| formula | space group | system | experiment | method | result |
|---|---|---|---|---|---|
| Li4WO5 | I4 | - | Li4WO5 (P-1): optical gap = 4.12 eV (powder, absorption onset in UV-Vis diffuse reflectance) | HSE06 | theoretical least direct gap 5.03 eV; theoretical band gap with spin-orbit coupling 4.88 eV; density 5.43 g/cm³; energy above competing phases 32 meV/atom |
| Ag2HgGeSe2S2 | C2 | - | - | HSE06+D3 | theoretical least direct gap 1.04 eV; theoretical band gap with spin-orbit coupling 1.00 eV; density 6.24 g/cm³; energy above competing phases 19 meV/atom |
| ZrSnO4 | Cmmm | - | - | r2SCAN0 | theoretical least direct gap 5.24 eV; density 6.19 g/cm³; energy above competing phases 43 meV/atom |
| LiSO3Cl | C2/m | - | - | HSE06 | theoretical least direct gap 6.60 eV |
| Ti2Sn3O10 | Cmm2 | - | - | HSE06 | theoretical least direct gap 3.61 eV |
| NbSb3O7 | C2221 | - | - | HSE06 | theoretical least direct gap 2.21 eV; theoretical band gap with spin-orbit coupling 2.06 eV |
| HfV3O9 | P2_1/c | - | - | r2SCANh | theoretical least direct gap 2.59 eV; density 4.12 g/cm³; energy above competing phases 47 meV/atom |
| Mg2Si | Fm-3m | non-spin-polarized | Mg2Si (fluorite, Fm-3m): smallest direct gap = 2.1 eV (Γ15 to Γ1 transition, from optical spectra) | r2SCAN | theoretical least direct gap 2.48 eV |
| ScTa3O9 | C2/c | - | - | HSE06 | theoretical least direct gap 5.40 eV; theoretical band gap with spin-orbit coupling 5.35 eV |
| K2Ta4O11 | R-3c | - | - | HSE06 | theoretical least direct gap 5.05 eV; theoretical band gap with spin-orbit coupling 4.76 eV |
| layered perovskite NaLaTiO4 | - | - | - | HSE06 | theoretical least direct gap 4.37 eV; theoretical band gap with spin-orbit coupling 4.25 eV |
| RaZrO3 | Pm-3m | - | - | HSE06 | theoretical least direct gap 4.84 eV; theoretical band gap with spin-orbit coupling 4.65 eV |